r²SCAN+rVV10 run on In3AlGeSiAs4 [Cm, No. 8] finished: bulk modulus = 66 GPa
r²SCAN+rVV10 run on WTe2 [R-3m] finished: bulk modulus = 39 GPa
r²SCAN+U run on γ-Ni2SiO4 finished: bulk modulus = 224 GPa; vs expt.: bulk modulus 233 GPa (single crystal, single-crystal X-ray compression)
r²SCAN+U run on Na2NiSnO4 [P2/m, No. 10] finished: bulk modulus = 116 GPa